{"formula": "I4/mmm TiGa3(001) on P63/mmc TiSe(10-10)", "xc": "r²SCAN+rVV10", "interfacial work of separation [J/m^2]": 1.62, "shortest nearest-neighbour distance across the interface [Å]": 2.43, "contact potential difference (CPD) [eV]": 0.340}
{"formula": "Mo0.75W0.25S2 on In2Se3-tet", "xc": "HSE06 with r²SCAN's spin-orbit shift", "calculated band gap of In₂Se₃-tet [eV]": 1.50, "calculated band gap of Mo₀.₇₅W₀.₂₅S₂ [eV]": 2.06}
{"formula": "Sn(100) on Nb2O5(110) (B-type pentoxide structure)", "xc": "r²SCAN+rVV10", "remark": "this method failed a lab check: a work of adhesion's change between two substrates", "interfacial work of separation [J/m^2]": 0.580, "effective work of adhesion min(W_sep, 2γ_metal) [J/m^2]": 0.576, "contact angle [°]": 91.7}
{"formula": "C49-titanium disilicide", "experimental value": "TiSi2 (C49, Cmcm): Young's modulus 142 GPa (film, wafer curvature); TiSi2 (Fddd): shear modulus 116.9 GPa (single crystal, Hill average of Nakamura's measured elastic constants)", "xc": "DFT-r2SCAN", "rigidity modulus [GPa]": 116, "Young modulus [GPa]": 270}